| crystal | space group | system | method | remark | theoretical band gap [eV] | experiment |
|---|---|---|---|---|---|---|
| Co2Ru(0001) surface | P-3m1, #164 | slab thickness = 6.2 Å | vdW-DF-C09 | - | 0.00 | - |
| H4FeMnO4 | P2/m, #10 | ultrathin sheet, layer count 2 | DFT (LDA) | not the ground state | 0.00 | - |
| stishovite (SiO2) | - | (100) facet, slab thickness = 6.4 Å | DFT (LDA) | - | 4.90 | bulk SiO2 (P42/mnm): optical gap 8.75 eV (single crystal, 290 K, optical absorption threshold) |
| AlGa3P3As | Cm, #8 | - | HSE06@PBE | - | 2.08 | - |
| GeSi3O8 | Cmmm | (010) surface, 9.1 Å film | HSE06@PBE | - | 4.03 | - |
| HfN(11-20) surface | P6_3mc, #186 | slab thickness = 8.6 Å | rev-vdW-DF2 | - | 0.00 | bulk HfN (Fm-3m): band gap 0 eV (a metal, no gap) |
| TaS2 | R-3m | sheet, 5 layers | LDA (VWN) | - | 0.00 | - |
| ZnCd2Te3 | P3m1, #156 | - | DFT (PBE) | - | 0.57 | - |
| Al3AsPSb | C2221 | - | PBE0 | - | 2.37 | - |
| orthorhombic BaH2(010) surface | - | slab thickness = 6.2 Å | DFT (PBE) | - | 2.58 | - |
| MoWSe2S2 | P3m1, #156 | - | PBE0@PBE | - | 1.81 | MoWSe2S2 (alloy, P63/mmc): optical gap 1.74 eV (nanostructure, UV-Vis absorbance) |
| Ba2ZrS4 | I4/mmm | (100) surface, 12.3 Å film | HSE06@PBE | - | 1.89 | - |
| LiAsSe2 | C2/m, #12 | - | HSE06+D3(BJ) | doubtful: the k-points may have missed a band edge, or a crossing of bands | 0.25 | LiAsSe2 (Cc): band gap 1.11 eV (powder) |
| tetragonal TiBaO3 | - | - | PBEsol+U | - | 2.06 | band gap 3.22 eV (perovskite) |
| ZnCdSeTe(11-20) surface | P3m1, #156 | slab thickness = 6.4 Å | revPBE | - | 1.99 | - |
| MoW(001) surface | Imma, #74 | slab thickness = 8.9 Å | DFT (PBEsol) | - | 0.00 | - |
| Ge5SiAsP5 | Cm, #8 | ultrathin sheet, layer count 2 | HSE06@PBE | - | 1.32 | - |
| TiMgO3 | - | slab cut parallel to the (0001) plane, around 9 Å in thickness | DFT (PBEsol) | - | 3.63 | - |
| tetragonal YC2 | I4/mmm | - | DFT (LDA) | - | 0.00 | band gap 0 eV (CaC2 type (C11a), body-centred tetragonal, a metal, no gap) |
| MoSeTe | P6_3mc, #186 | - | DFT (PBE) | - | 0.56 | - |
| Bi3SbS6 | Cm, #8 | - | HSE06@PBE | - | 1.50 | - |
| MgSe | - | slab cut parallel to the (11-20) plane, t ≈ 8 Å, outermost Se atoms replaced with Te | hybrid DFT (HSE06) | - | 3.56 | - |
| Al2PSb | Cm | (010) surface, 10.4 Å film | HSE06@PBE | - | 1.34 | - |
| Al4PAs3 | Pm, #6 | - | RPBE | - | 1.71 | - |
| HAlO2 | - | ultrathin sheet | PBE+D4 | - | 5.05 | - |
| PtIr(010) surface | Pmmn, #59 | slab thickness = 9.6 Å | DFT (PBEsol) | - | 0.00 | - |
| BiSc2O4Br | - | slab cut parallel to the (101) plane, thickness ≈ 7 Å, indices referred to the ordered cell, S substituted for the outermost O | HSEsol | - | 3.90 | - |
| Sn3CdO4 | Amm2, #38 | ultrathin sheet, 1 ML | DFT (LDA) | - | 1.75 | - |
| TiHf2C3 | Immm, #71 | - | DFT (PBE) | - | 0.00 | - |
| Li2TaNbO6 | R-3 | - | HSE06@PBE | - | 4.83 | - |
| SnPbO2 | P4mm, #99 | ultrathin sheet, layer count 2 | hybrid DFT (HSE06) | - | 1.69 | - |
| wurtzite GaSb | P63mc | (11-20) surface, 12.8 Å film | DFT (r2SCAN) | - | 0.93 | GaSb (P63mc): band gap 0.84 eV (nanostructure, monochromated valence EELS onset) |